DFT results

crystal & symmetry & functional & remark & cell volume per atom [Å³/atom] & measured \\
\hline
Pb9Cd3SeS5Te6 & No. 8 & PET-OMAD-S (machine-learned potential) & - & 28 & - \\
Hf2Cd & No. 139 & MACE-MPA-0 (machine-learned potential) & - & 22 & - \\
ScInGa2N4 & No. 74 & PET-MAD-S 1.6 (machine-learned potential) & - & 11 & - \\
In6Ga6P9SbAs2 & No. 6 & PET-OMat-S (machine-learned potential) & - & 25 & - \\
Tl2ZnI4 & No. 4 & AM05 & - & 39 & volume = 38.66 Å³/atom (diffraction) \\
K2Na2Pb2PN3 & No. 42 & PBE & - & 24 & - \\
AgCuAu2Sn2 & No. 63 & PBE & - & 20 & - \\
wurtzite ZnS & No. 186 & PBE & - & 20 & volume = 19.81 Å³/atom (diffraction) \\
RuIr & No. 187 & SevenNet-0 (machine-learned potential) & - & 14 & - \\
V6CdGe & Pm-3 & PBEsol & - & 14 & - \\
tetragonal SrZrO3 & I4/mcm & MACE-MPA-0+D3(BJ) (machine-learned potential) & - & 14 & SrZrO3 (Pnma): volume = 13.79 Å³/atom (diffraction) \\
collapsed tetragonal CaFe2As2 & - & SevenNet-0 (machine-learned potential) & - & 17 & - \\
MgZnO2 & No. 65 & PBE+D3 & - & 13 & - \\
Cd4Te2SeS & No. 111 & Stillinger-Weber (force field) & - & 30 & - \\
TiSe & Pnma & PBEsol & - & 17 & volume = 17.56 Å³/atom (diffraction) \\
SnGe2SiO8 & No. 59 & MACE-MPA-0 (machine-learned potential) & - & 10 & - \\
Al2AsP & No. 115 & PBE & - & 22 & - \\
Hg2STe & No. 160 & Stillinger-Weber (force field) & - & 29 & - \\
CoAl2 & No. 164 & PBEsol & - & 13 & - \\
ScInN2 & No. 123 & PET-MAD-S 1.6 (machine-learned potential) & - & 12 & - \\
Mg3HgF8 & No. 10 & r2SCAN & - & 12 & - \\
NbV4Si3 & No. 140 & r2SCAN & - & 14 & - \\
AgZr2 & No. 139 & EAM (force field) & doubtful: it relaxed to a cell whose proportions differ from the given one's by over 8% & 21 & volume = 21.08 Å³/atom (diffraction) \\
ZnGaAlO4 & Imma & LDA & - & 10 & - \\
WMo3Se3S3Te2 & Pm & optB88-vdW & - & 22 & - \\
In3AlP4 & P3m1 & PBEsol & - & 24 & - \\
3R-MoS2 & - & SevenNet-0+D3(BJ) (machine-learned potential) & - & 17 & volume = 17.68 Å³/atom (diffraction) \\
2H-LiNbS2 & - & MACE-MPA-0 (machine-learned potential) & - & 16 & volume = 15.49 Å³/atom (diffraction) \\
Cu2Zn & I4/mmm & PET-OMat-S (machine-learned potential) & - & 13 & - \\
GeSc2SeTeS2 & No. 44 & PET-OMAD-S (machine-learned potential) & - & 23 & - \\
Cd3STe2 & Cm & r2SCAN & - & 32 & - \\
Nb2CP & No. 194 & PET-OMat-S (machine-learned potential) & - & 14 & - \\